Calculated properties

When Li2In2S3Se [C2] is calculated with hybrid DFT (HSE06), the cell volume per atom is 23.6 Å³ per atom.
When CaRh<sub>2</sub>GaSi [I4mm, No. 107] is calculated with optB88-vdW, the formation enthalpy is -0.83 eV atom⁻¹.
We ran DFT-PBEsol on BaIrRh [Imma, No. 74] and found that its bulk elastic modulus is 132 GPa.
When MgBeSe<sub>2</sub> [P-4m2, No. 115] is calculated with DFT (r2SCAN), the elastic-constant Debye temperature T<sub>D</sub> is 334.4 K.
As measured, unstrained ZnSe (P63mc) has a volume of 22.39 Å³/atom (diffraction). When wurtzite ZnSe [P63mc] (-0.5% uniaxial strain along [11-20]) is calculated with DFT (r2SCAN), the cell volume per atom is 22.7 Å³ per atom.
When SrAg<sub>2</sub>Al [R3m, No. 160] is calculated with DFT (r2SCAN), the ab-plane electron-phonon resistivity at room temperature is 12.39 μΩ·cm, the c-axis resistivity due to electron-phonon scattering at room temperature is 110.5 μΩ·cm, the total EPC strength λ is 0.517 and the electron mean free path at room temperature is 7.621 nm.
We ran DFT-PBEsol on CaInP [P3m1, No. 156] (remark: without LO-TO splitting) and found that its top zone-centre optical mode is 258 cm⁻¹.
We ran hybrid DFT (HSE06) on ZnIn<sub>4</sub>Sb<sub>4</sub>S [R3m, No. 160] and found that its theoretical energy band gap is 0.26 eV.